Mn$_{13}$Co$_2$ [C2/m, No. 12], pressurized to 2.5 GPa; r²SCAN (remark: doubtful: the cell isn't fully relaxed); electronic DOS in a window of about ±0.4 eV centered on the Fermi energy 0.937 states/eV per atom; near-E$_F$ spin polarization -37.17 %; largest local magnetic moment (spin contribution) 3.603 μ_B
Ti2PtAl3 [P63/mmc], +3% biaxial strain in the (0001) plane; HSE06 (remark: doubtful); net spin moment 0.5 Bohr magnetons per atom
Hg$_6$TeS$_3$Se$_2$, atomically thin sheet; SCAN (remark: doubtful); hole effective mass (harmonic mean over directions) 0.240 m_e
CsCl-type TiCo; SevenNet-0 (machine-learned potential); bulk modulus K 170 GPa; vs measured: bulk modulus 154 GPa
Sn$_2$CuO$_3$ [Pmmn, No. 59]; SCAN; electronic DOS in a window of about ±0.4 eV centered on the Fermi energy 0.380 states/eV per atom
TaVPt4Ni2 [C222]; PBEsol; enthalpy of formation -0.5 eV atom⁻¹
Zn$_4$HgO$_5$ [C2/m, No. 12]; SevenNet-0 (machine-learned potential); enthalpy of formation -1.1 eV atom⁻¹
AgAu$_2$InSn$_2$ [P$\bar{4}$m2, No. 115]; TM; volume per atom 23 Å³ per atom
Ba$_3$Ge$_4$ [Cmmm, No. 65]; PBEsol; calculated E$_g$ 0.0 eV
rhombohedral graphite (carbon) [R$\bar{3}$m, No. 166], pressurized to 4 GPa; vdW-DF3-opt1; calculated E$_g$ 0.0 eV; vs measured: C (diamond, Fd-3m): band gap 5.47 eV (undoped)
Co2GaGe [Fm-3m], +0.75% uniaxial strain along [111]; SCAN+rVV10; net spin moment 0.4 Bohr magnetons per atom
CsTmS$_2$ [P6$_3$/mmc, No. 194]; PBEsol; net spin moment 0.5 Bohr magnetons per atom
Ti$_5$Co$_6$Cu [Immm, No. 71], uniaxial [001] strain of -1.5%; MACE-MPA-0 (machine-learned potential); ΔE vs. the undeformed cell 1.223 meV/atom; uniaxial stress σ (positive in tension) -2.014 GPa
Pb$_2$Sn$_6$Se$_7$S [Cm, No. 8]; HSE06; calculated E$_g$ 1.0 eV
barium magnesium fluoride (BaMgF$_4$) [Cmcm, No. 63]; vdW-DF2; volume per atom 15 Å³ per atom; vs measured: BaMgF4 (Cmc21): volume 14.47 Å³/atom (150 K, diffraction)
C$_{10}$H$_6$Br$_2$N$_2$O$_4$ [P$\bar{1}$, No. 2], pressurized to 2 GPa; HSE06+D3; volume per atom 11 Å³ per atom